DFT results

Within PBEsol, monoclinic NaPS2 (C2/c) is found to have an atomic volume of 21.1 Å3/atom.
cubic CsGaH4 (F-43m) was studied in HSE06, where its atomic volume equals 21.1 Å3/atom.
Within LDA, tetragonal HfTiZnIn (P4mm) is found to have an atomic volume of 17.2 Å3/atom.
hexagonal LaPdSi (P-6m2) was studied in HISS+SOC, where its atomic volume equals 22.4 Å3/atom.
cubic MoGe (P2_13) was studied in r2SCAN, where its atomic volume equals 15.3 Å3/atom.
Ti3AuN (Pm-3m) (+1% biaxial strain in the (001) plane) was studied in PBEsol, where its atomic volume equals 13.8 Å3/atom.
Within r²SCAN+D3(BJ), trigonal MoSi5Sn6 (P3m1) is found to have an atomic volume of 27.5 Å3/atom.
Within r2SCAN, IrPtSn4 (P4/mmm) (-0.8% biaxial strain in the (001) plane) is found to have an atomic volume of 21.9 Å3/atom.
SrTiSb (I4/mmm) (+1% biaxial strain in the (110) plane) was studied in PBEsol, where its atomic volume equals 27.2 Å3/atom.
LaLuNb2O8 (Cm) (+2% biaxial strain in the (001) plane) was studied in PBEsol, where its atomic volume equals 13.5 Å3/atom.
tetragonal HfAg5 (P4/mmm) was studied in PBEsol, where its atomic volume equals 17.3 Å3/atom.
monoclinic Ba2Cu2Cd2S5 (C2/m) (+2% strain applied along the [001] axis) was studied in r²SCAN+rVV10, where its atomic volume equals 22.9 Å3/atom.
orthorhombic Si2CSn (Fmm2) was studied in MS1, where its atomic volume equals 18.7 Å3/atom.
Within MACE-MPA-0 (machine-learned potential), Ti5Pd (Cmmm) (+3% uniaxial strain along [100]) is found to have an atomic volume of 16.6 Å3/atom.
Within PET-OMAD-S (machine-learned potential), trigonal RbZnAlBr6 (P312) is found to have an atomic volume of 32.2 Å3/atom.
Within HSE06, V2Cr3 (I4/mmm) (+1% biaxial strain in the (110) plane) is found to have an atomic volume of 11.8 Å3/atom.
trigonal InGa3Te3S (P3m1) (biaxial ε∥ = -1%, (0001) plane) was studied in rVV10, where its atomic volume equals 30.3 Å3/atom.
trigonal NaInSnF6 (P312) was studied in r²SCAN+SOC, where its atomic volume equals 18.0 Å3/atom.
trigonal Co2Si2Ge (P-3m1) was studied in LDA, where its atomic volume equals 12.1 Å3/atom.
As measured, CdGeO3 (C2/c) has a volume of 12.98 Å³/atom (diffraction). Within HSE06, CdGeO3 ilmenite (R-3) is found to have an atomic volume of 11.3 Å3/atom.
Within PBEsol, rhombohedral Ti2Nb3 (R-3m) is found to have an atomic volume of 17.1 Å3/atom.
Within rSCAN, ThCr2Si2-type BaRu2As2 is found to have an atomic volume of 21.5 Å3/atom.
orthorhombic TiNbW2N4 (Pmm2) was studied in PBEsol, where its atomic volume equals 10.0 Å3/atom.
trigonal Pt3Se4Te2 (P3m1) (under 2 GPa) was studied in rVV10, where its atomic volume equals 22.4 Å3/atom.